According to DFT-LDA, rhombohedral SiY2 (R-3m, No. 166) has an average volume per atom of 27.5 Å³ per atom.

At the r²SCAN level, wurtzite GaP (+3% biaxial strain in the (11-20) plane) shows an average volume per atom of 21.2 Å³ per atom. In the lab, unstrained GaP (F-43m) shows a volume of 20.24 Å³/atom (diffraction).